DFT results

| Formula | Space group | Case | measured | Method | Remark | Net magnetic moment [μB per atom] |
|---|---|---|---|---|---|---|
| (110) Ni3 Pd1 surface | #47 | 6.2-Å-thick slab | - | DFT-PBEsol | - | 0.65 |
| ordered MnSb0.75As0.25 | #187 | - | - | DFT-PBE | - | 1.58 |
| NiBr2 (nickel bromide) | #166 | - | - | r²SCAN+rVV10 | - | 0.67 |
| Ni1 Pd1 | - | slab model of the (100) surface, roughly 13 Å in thickness, a {111} face of the cubic parent, outermost palladium substituted with gold | - | vdW-DF-C09 | - | 0.45 |
| LiMnAsO4 | Pnma | - | - | PBE+U | not the ground state | 0.71 |
| (101) As2 Co2 Sr1 surface | #139 | 7.5-Å-thick slab | - | vdW-DF-cx | - | 0.00 |
| fcc nickel | - | - | saturation moment per atom = 0.6 μB (bulk value) | LAK | - | 0.80 |
| Cu2Sb-type MnAlGe | P4/nmm | (100) surface, 7.7 Å film | - | DFT-PBEsol | - | 0.76 |
| hcp cobalt | #194 | - | saturation moment per atom = 1.7 μB (0 K) | DFT-PBE | - | 1.58 |
| MnCoFe4O8 | F-43m | - | Co0.5Mn0.5Fe2O4 (Fd-3m): saturation moment per atom = 0.53 μB (nanostructure, 4.2 K, VSM to 12 T) | DFT-PBE | - | 0.86 |
| MnP (manganese phosphide) | #62 | (100)-oriented surface, 10.3-Å-thick slab | - | DFT-r2SCAN | - | 1.11 |
| Ge2 Pr2 Sn1 | #127 | - | - | DFT-r2SCAN | - | 1.01 |
| L11 NiCu | R-3m | (11-20) surface, 6.3 Å film | - | DFT-PBE | - | 0.21 |
| Cr1 I6 Ti1 | #146 | two-dimensional (2D) nanosheet, 1 monolayer | - | PBE+D3(BJ) | - | 0.50 |
| BaFe2As2 | - | (101) film, about 8 Å thick, with Bi for the outermost As | - | DFT-PBE | doubtful: the cells may be in different spin or electronic states, so their differences needn't come from the stated change | 0.95 |
| MgCrPBr | Pmm2 | - | - | DFT-r2SCAN | - | 1.00 |
| (11-20) Co1 Ni1 surface | #166 | 3.7-Å-thick slab | - | DFT-PBEsol | - | 1.29 |
| MnFeIn4O8 | F-43m | - | - | DFT-PBEsol | not the ground state | 0.65 |
| H4 Mn1 Na1 | #65 | - | - | DFT-PBEsol | - | 0.47 |
| (110) Co1 Mo1 Si1 surface | #216 | 5.9-Å-thick slab | - | DFT-r2SCAN | - | 0.00 |
| CeSn3 | - | (111) film, about 8 Å thick, with La for the outermost Ce | - | DFT-PBEsol | - | 0.07 |
| Co1 Fe1 Re1 Ti1 | #99 | - | - | DFT (LDA) | doubtful | 0.47 |
| (001) alpha-Sr2VO4 surface | - | 12.6-Å-thick slab | - | r²SCAN+rVV10 | - | 0.14 |
| Ni2 P1 S6 Sb1 | #157 | - | - | DFT (LDA) | - | 0.10 |
| VCoCu | I4mm | (100) surface, 4.5 Å film | - | DFT-PBE | - | 0.29 |
| Cr3 Fe2 | #12 | - | - | DFT-PBE | - | 0.77 |
| (110) Fe1 Mn1 Ni2 surface | #47 | 8.0-Å-thick slab | - | DFT (LDA) | not the ground state | 1.66 |
| (001) alpha-Sr2CrO4 surface | #139 | 6.4-Å-thick slab | - | DFT-PBEsol | - | 0.28 |
| Hf1 O6 Pb1 Ru1 Sr1 | #47 | - | - | DFT (LDA) | - | 0.00 |
| CoAg | R-3m | - | - | revPBE | - | 0.88 |
| NiFe | - | (110) film, about 9 Å thick ({100} on the underlying cubic axes), with Ru for the outermost Fe | - | DFT (LDA) | - | 0.94 |
| awaruite (Ni3Fe) | - | - | saturation moment per atom = 1.183 μB (magnetic induction) | vdW-DF-C09 | - | 1.19 |